Simulation summary

When BaSrS4 (space group C2) (gap: HSE06, wavelength: 589, thickness: 500) is calculated with r2SCAN+rVV10 with independent particles and HSE06's gap, the independent-particle electronic dielectric constant is 4.84.
We ran r2SCAN on K4ZnFe2GeS8 (space group P2) and found that its volume is 25.9 Å^3/atom.
When BeCO3 (space group P4122) is calculated with PBE, the volume is 10.5 Å^3/atom.
We ran r2SCAN on Na2TeI6 (space group P-31m) and found that its optical dielectric constant calculated with r2SCAN is 4.99.
When Li4Pb (space group R-3m) is calculated with r2SCAN, the volume is 18.7 Å^3/atom.
We ran r2SCAN on ZrCoGaAl4 (space group I4mm) and found that its magnetic moment per atom is 0.00 μ_B/atom.
We ran r2SCAN on RhSn4 (space group R-3m) and found that its D_calc is 7.87 g/cm^3, its energy relative to the most stable decomposition products is 91 meV/atom, its cohesive energy E_c is 3.85 eV per atom and its DOS at the Fermi level is 0.55 per eV per atom.
We ran r2SCAN on Ca2Co3Zn14 (space group R-3m) and found that its magnetic moment per atom is 0.22 μ_B/atom.
When LiMg2Ag (space group Fm-3m) is calculated with r2SCAN, the volume is 18.3 Å^3/atom.
When AgScTe2 (space group P-421m) is calculated with r2SCAN, the D_calc is 6.29 g/cm^3, the energy relative to the most stable decomposition products is 19 meV/atom and the cohesive energy E_c is 3.78 eV per atom.
We ran r2SCAN on MnRuAl (space group P4mm) and found that its ΔH_f is -0.47 eV per atom.
We ran PBE on LiYSe2 (space group P63mc) and found that its D_calc is 4.51 g/cm^3 and its cohesive energy E_c is 4.46 eV per atom.
We ran r2SCAN on Na5Te3 (space group I4/m) and found that its ΔH_f is -1.03 eV per atom.
We ran r2SCAN+U on MnScTiO4 (space group Cmc21) and found that its maximum magnetic moment on an individual atom is 4.24 Bohr magnetons, its volume magnetization μ_0M is 0.00 T and its energy change from FM to the most stable non-FM ordering is -82 meV per magnetic atom.
We ran r2SCAN on Zr2Co2Pb (space group Cmmm) and found that its D_calc is 9.22 g/cm^3, its energy relative to the most stable decomposition products is 36 meV/atom, its cohesive energy E_c is 4.99 eV per atom and its DOS at the Fermi level is 0.65 per eV per atom.
When AgAlO2 (space group I-42d) is calculated with PBE, the volume is 13.1 Å^3/atom. As measured, AgAlO2 (P63/mmc) has a volume of 11.09 Å³/atom (diffraction).
We ran HSE06 on Ta3SBr7 (space group Cm) and found that its theoretical E_gap is 1.58 eV.
When Cs2ThCl6 (space group P-3m1) is calculated with PBE, the volume is 36.6 Å^3/atom. In experiments on it, the volume is 33.68 Å³/atom (diffraction).
When Tl3NpF8 (space group I4/mmm) is calculated with r2SCAN, the ΔH_f is -2.80 eV per atom.
We ran PBE on alpha-GaGeTe and found that its volume is 30.7 Å^3/atom.
We ran r2SCAN on Sr2Eu2Sb2O (space group I4/mmm) and found that its D_calc is 5.92 g/cm^3, its energy relative to the most stable decomposition products is -21 meV/atom, its cohesive energy E_c is 4.11 eV per atom and its DOS at the Fermi level is 0.07 per eV per atom.
When Ti2O(PO4)2 (space group I4/m) is calculated with r2SCAN, the magnetic moment per atom is 0.00 μ_B/atom.
We ran PBE on Li4NH (space group I41/a) and found that its ΔH_f is -0.39 eV per atom.
We ran r2SCAN on KMn2Se2 (space group Fmmm) and found that its ΔH_f is -0.94 eV per atom.
When Mg2FeH5 (space group I4/mmm) is calculated with r2SCAN, the theoretical E_gap is 1.17 eV.
When La2CuSnO6 (space group P21/c) is calculated with r2SCAN, the theoretical smallest direct band-gap energy E_g,dir is 0.93 eV.
We ran r2SCAN+rVV10 on KInSn2S6 (space group C2/m) and found that its ΔH_f is -0.78 eV per atom.
We ran PBE on CaBeSiS4 (space group I-4) and found that its volume is 21.2 Å^3/atom.
We ran r2SCAN with spin-orbit coupling in second variation on orthorhombic MnCoSi (space group Pnma) and found that its orbital magnetic moment of the most magnetic atom (r2SCAN) is 0.013 Bohr magnetons.
We ran PBE on GdPS (space group Pnma) and found that its magnetic moment per atom is 0.00 μ_B/atom.
When ZnCo2O4 (space group Fd-3m) is calculated with HSE06, the theoretical E_gap is 4.01 eV. Measurements on ZnCo2O4 (Fd-3m) find a band gap of 1.3 eV (film, x-ray photoemission and absorption with optical spectroscopy).
When LiSrZr2F11 (space group C2/m) is calculated with r2SCAN, the volume is 15.0 Å^3/atom.